PtAgCu2 (R-3m)
functional: vdW-DF-C09
remark: doubtful: it includes the strain energy of another functional's geometry
heat of formation: 0.0 eV/atom

inverse spinel MgGa2O4 (Imma), uniaxially strained by +1.5% along [001]
functional: PBE
remark: doubtful: the differences between the cells may be largely numerical noise or rounding
harmonic mean of the directional hole effective masses: 0.870 mₑ

Eu3STe2 (P-3m1)
functional: r²SCAN
bulk elastic modulus: 40 GPa

YScInN3 (Imm2)
functional: rSCAN
remark: doubtful
harmonic mean of the directional hole effective masses: 0.627 mₑ

Ge3Si7 (R3m), (0001) biaxial strain, ε = +2%
functional: PBEsol
V/N: 21 Å3/atom

TiNbGe2Si2 (C2)
functional: LDA (VWN)
density of states N(E) averaged over approximately E_F ± 0.2 eV: 0.279 states/eV per atom

CsCl-type LuMg
functional: PBE+D3(BJ)
density of states N(E) averaged over approximately E_F ± 0.2 eV: 1.081 states/eV per atom
average band velocity magnitude at E_F: 3.739 10⁵ m/s

Ga4PN3 (P-43m), at a pressure of 5 GPa
functional: PBE
V/N: 13 Å3/atom

KNa6VO6 (R-3m)
functional: r²SCAN
net spin moment: 0.0 μB per atom

Ta3NbS8, 2D form, +1% equibiaxial in-plane strain
functional: PET-MAD-S 1.6 (machine-learned potential)
remark: without LO-TO splitting
highest Γ-point phonon frequency: 361 cm^-1

Ga3AsP2O12 (C2), -0.8% biaxial strain in the (100) plane
functional: r²SCAN
low-frequency dielectric constant: 6

AlGa2P3O12 (C2), +3% strain along the [010] axis, no transverse cell relaxation
functional: HSE06@PBE
calculated lowest direct bandgap: 6.576 eV

t-ZrO2
functional: LDA
lowest zone-center optical phonon frequency (negative if imaginary): 143.8 cm^-1

Pb3ZrSn2O9 (P4/mmm), on the lattice of Pb3ZrTi2O9
functional: LDA
average nearest-neighbour interatomic distance: 2.140 angstrom
mean Sn-site bond distance (CN = 6): 1.981 angstrom

high-pressure rhombohedral KO3Cl
functional: LDA
V/N: 15 Å3/atom
experiment: KO3Cl (P21/m): volume 17.05 Å³/atom (diffraction)

HfSn3O8 (P-4m2), at a pressure of 4 GPa
functional: PET-OMat-S (machine-learned potential)
V/N: 11 Å3/atom

MgZn2HgSe4 (Pmm2), (001) biaxial strain, ε = +0.5%
functional: PBE
longest Mg bond length in the first coordination shell: 2.590 angstrom
relative change in the (001) interplanar spacing: -0.610 %

IrRhPt6 (P-6m2), -2.4% biaxial strain in the (0001) plane
functional: rev-vdW-DF2
calculated VBM–CBM gap: 0.0 eV

PAsO4 (Pnma), (001) biaxial strain, ε = -0.8%
functional: r2SCAN+rVV10
remark: doubtful
conduction-band effective mass: 1.20 mₑ

LaTaO4 (Cmc21)
functional: PBE
longest La bond length in the first coordination shell: 3.039 angstrom

Hf3ZrTiN5 (Imm2), +6.75% [010]/[100] shear strain
functional: PBE
density of states N(E) averaged over approximately E_F ± 0.2 eV: 0.344 states/eV per atom
E_strain: 20.95 meV atom⁻¹
shear stress: 8.843 GPa

hexagonal GaN, (0001) biaxial strain, ε = -1.5%
functional: PBE
E_strain: 6.735 meV atom⁻¹
avg. in-plane stress (+ = tension): -6.233 GPa

CdAg2 (Fd-3m)
functional: PBE
density of states N(E) averaged over approximately E_F ± 0.2 eV: 0.324 states/eV per atom

Al3PAsSb (Imm2), in the Ga3PAsSb lattice
functional: HSE06
calculated VBM–CBM gap: 1.7 eV